{"compound": "AlFeRuTa", "space_group": "F-43m", "method": "DFT-r2SCAN", "a-axis length [Å]": 6.023, "mass density [g/cm³]": 11.09, "average distance from each atom to its closest neighbor [Å]": 2.608}
{"compound": "PtCo4Mn", "space_group": "P2/m", "system": "uniaxial strain ε = +3% along [100]", "method": "DFT-PBEsol", "a-axis length [Å]": 4.511, "length of lattice vector b [Å]": 2.554, "lattice parameter c [Å]": 6.155, "mass density [g/cm³]": 11.38, "average distance from each atom to its closest neighbor [Å]": 2.453, "shortest Co–neighbor distance in the first coordination shell [Å]": 2.397}
{"compound": "Sc4GeSe3", "space_group": "P2/c", "method": "DFT-r2SCAN", "a-axis length [Å]": 6.739, "length of lattice vector b [Å]": 7.773, "lattice parameter c [Å]": 6.711, "mass density [g/cm³]": 4.904, "average distance from each atom to its closest neighbor [Å]": 2.685, "interaxial angle β in the conventional cell [degrees]": 109.5}
{"compound": "Zn6La2Ca", "space_group": "P6/mmm", "method": "DFT-PBEsol", "a-axis length [Å]": 7.839, "lattice parameter c [Å]": 3.621, "mass density [g/cm³]": 6.120, "average distance from each atom to its closest neighbor [Å]": 2.777}
{"compound": "Sr2PtCu", "space_group": "P63/mmc", "system": "-3% biaxial strain in the (0001) plane", "method": "DFT-r2SCAN", "a-axis length [Å]": 4.232, "lattice parameter c [Å]": 15.86, "mass density [g/cm³]": 5.855, "average distance from each atom to its closest neighbor [Å]": 2.803, "shortest Pt–neighbor distance in the first coordination shell [Å]": 2.444, "maximum distance from Pt to its first-shell neighbors [Å]": 2.444}
{"compound": "Rh3Pt4", "space_group": "Immm", "method": "DFT-r2SCAN", "a-axis length [Å]": 2.748, "length of lattice vector b [Å]": 3.878, "lattice parameter c [Å]": 19.26, "mass density [g/cm³]": 17.62, "average distance from each atom to its closest neighbor [Å]": 2.732, "shortest Rh–neighbor distance in the first coordination shell [Å]": 2.725}
{"compound": "Sn3Te4", "space_group": "R-3m", "system": "-0.75% biaxial strain parallel to (0001)", "method": "r²SCAN+rVV10", "a-axis length [Å]": 4.166, "lattice parameter c [Å]": 45.63, "mass density [g/cm³]": 6.295, "average distance from each atom to its closest neighbor [Å]": 2.930, "shortest Te–neighbor distance in the first coordination shell [Å]": 2.903, "maximum distance from Te to its first-shell neighbors [Å]": 2.965}
{"compound": "Bi2WO6", "space_group": "C2/m", "system": "-1.5% uniaxial strain along [010]", "experiment": "unstrained Bi2WO6 (Pca21): density = 9.5 g/cm³", "method": "DFT-r2SCAN", "a-axis length [Å]": 16.33, "length of lattice vector b [Å]": 3.761, "lattice parameter c [Å]": 8.299, "mass density [g/cm³]": 9.297, "average distance from each atom to its closest neighbor [Å]": 2.051, "shortest W–neighbor distance in the first coordination shell [Å]": 1.779}
{"compound": "cadmium titanate", "space_group": "Pnma", "system": "uniaxial strain ε = -1.6% along [001]", "experiment": "CdTiO3 (Pnma): a = 5.422, b = 7.62, c = 5.307 Å (295 K, neutron powder diffraction, on the paper's own axes); unstrained CdTiO3 (orthorhombic, Pnma): density = 6.5 g/cm³ (298 K)", "method": "DFT-r2SCAN", "a-axis length [Å]": 5.472, "length of lattice vector b [Å]": 7.669, "lattice parameter c [Å]": 5.237, "mass density [g/cm³]": 6.294, "average distance from each atom to its closest neighbor [Å]": 2.022, "shortest Ti–neighbor distance in the first coordination shell [Å]": 1.961}
{"compound": "RuTa3", "space_group": "Pm-3n", "method": "DFT-r2SCAN", "a-axis length [Å]": 5.140, "mass density [g/cm³]": 15.74, "average distance from each atom to its closest neighbor [Å]": 2.646}
{"compound": "In5N3As2", "space_group": "I4/mmm", "method": "DFT-r2SCAN", "a-axis length [Å]": 3.591, "lattice parameter c [Å]": 27.37, "mass density [g/cm³]": 7.207, "average distance from each atom to its closest neighbor [Å]": 2.334}
{"compound": "ordered ZnGa0.5Al0.5", "space_group": "C2/m", "method": "DFT-r2SCAN", "a-axis length [Å]": 9.098, "length of lattice vector b [Å]": 2.815, "lattice parameter c [Å]": 4.931, "mass density [g/cm³]": 6.096, "average distance from each atom to its closest neighbor [Å]": 2.747, "interaxial angle β in the conventional cell [degrees]": 101.0}
{"compound": "molybdenum diselenide", "space_group": "P21/m", "system": "-1.2% biaxial strain parallel to (001)", "experiment": "unstrained MoSe2 (P63/mmc): density = 6.9 g/cm³", "method": "r²SCAN+D3(BJ)", "a-axis length [Å]": 5.866, "length of lattice vector b [Å]": 3.244, "lattice parameter c [Å]": 6.636, "mass density [g/cm³]": 6.680, "average distance from each atom to its closest neighbor [Å]": 2.526, "shortest Se–neighbor distance in the first coordination shell [Å]": 2.490}
{"compound": "C2H6N10O2", "space_group": "P-1", "system": "+2% biaxial strain parallel to (001)", "experiment": "C2H6N10O2 (P-1): a = 4.751, b = 5.91, c = 6.702 Å (single crystal, 298 K, single-crystal X-ray diffraction, on the paper's own axes)", "method": "HSE06+D3", "a-axis length [Å]": 4.806, "length of lattice vector b [Å]": 6.144, "lattice parameter c [Å]": 6.760, "mass density [g/cm³]": 1.799, "average distance from each atom to its closest neighbor [Å]": 1.208, "shortest O–neighbor distance in the first coordination shell [Å]": 1.303}
{"compound": "C12H8Br2CuN4", "space_group": "P-1", "method": "r²SCAN+D3(BJ)", "a-axis length [Å]": 7.018, "length of lattice vector b [Å]": 7.076, "lattice parameter c [Å]": 7.931, "mass density [g/cm³]": 2.261, "average distance from each atom to its closest neighbor [Å]": 1.269}
{"compound": "ScZrP2", "space_group": "R-3m", "system": "-1.2% uniaxial strain along [0001]", "method": "DFT-r2SCAN", "a-axis length [Å]": 3.755, "lattice parameter c [Å]": 18.20, "mass density [g/cm³]": 4.442, "average distance from each atom to its closest neighbor [Å]": 2.644, "shortest P–neighbor distance in the first coordination shell [Å]": 2.642, "maximum distance from P to its first-shell neighbors [Å]": 2.649}